Simulation summary

We ran r²SCAN on ThNF (thorium nitride fluoride) [R-3m] and found that its density ρ is 9.34 g/cc, its energy above the convex hull of competing phases is -121 meV per atom and its atomisation energy per atom is 7.00 eV per atom.
We ran r²SCAN+rVV10 on Ca2Y6S7 [Fm-3m] and found that its ΔHf is -2.20 eV per atom.
When Ti2SnH3 [P4/nmm] is calculated with r²SCAN, the density ρ is 5.34 g/cc, the energy above the convex hull of competing phases is 76 meV per atom, the atomisation energy per atom is 3.67 eV per atom and the density of states at the Fermi level is 0.43 per eV per atom.
In experiments on Hg3Te2Br2 (I213), the band gap is 2.5 eV. We ran r²SCAN on Hg3Te2Br2 [I2_13] and found that its calculated min. direct gap is 2.23 eV.
We ran r²SCAN+rVV10 on LiYTe2 [P-3m1] and found that its cell volume per atom is 28.5 Å³/atom.
When the (100) facet of Ba2HfTiO6 [Fm-3m] is calculated with r²SCAN, the surface energy is 1.18 J m⁻².
We ran a learned potential, on slabs that it relaxed and DFT didn't on CsLiZn2Sb2 [P-3m1] (face: (0 0 1)) and found that its average surface energy of the equilibrium crystal shape from slabs relaxed with a machine-learned potential rather than DFT is 0.42 J m⁻², its Wulff area fraction of the main facet family from slabs relaxed with a machine-learning potential but not with DFT is 37 %, its Wulff shape flatness (MLIP-relaxed slabs, no DFT relaxation) is 1, its equilibrium crystal shape (ECS) elongation from MLFF-relaxed slabs without DFT relaxation is 1.05, its sphericity Ψ of the Wulff construction from slabs optimized with a machine-learned interatomic potential and not with DFT is 0.93 and its {001} contribution to the surface area of the equilibrium crystal shape (ECS), from slabs optimized with an ML potential rather than DFT is 19 %.
We ran r²SCAN on Sm2RhSi2 [C2/m] and found that its density ρ is 7.39 g/cc and its density of states at the Fermi level is 0.422 per eV per atom.
In the lab, Cr3B4 (Immm) shows a formation enthalpy of -281.2 kJ/mol, or -0.4163 eV/atom (orthorhombic, 298 K). When Cr3B4 [Immm] is calculated with PBE, the ΔHf is -0.46 eV per atom.
We ran r²SCAN on ScIr4In4 [I-4m2] and found that its net spin moment is 0.00 Bohr magnetons per atom.
We ran r²SCAN on AuBe55 [P-6] and found that its bulk modulus is 127 GPa, its modulus of elasticity in shear is 147 GPa and its modulus of elasticity is 318 GPa.
When PbCdCl6 [P312] is calculated with r²SCAN+rVV10, the cell volume per atom is 27.5 Å³/atom.
We ran PBE on PdCdSb [F-43m] and found that its density ρ is 8.37 g/cc, its energy above the convex hull of competing phases is -23 meV per atom, its atomisation energy per atom is 2.73 eV per atom and its density of states at the Fermi level is 0.36 per eV per atom.
We ran r²SCAN+rVV10 on the (0001) facet of HgSb2O6 [P-31m] and found that its surface energy is 0.74 J m⁻².
We ran r²SCAN on U2SiAs [Cmcm] and found that its net spin moment is 0.00 Bohr magnetons per atom.
We ran HSE06+D3 on ZnThN2 [R-3m] and found that its ΔHf is -0.99 eV per atom.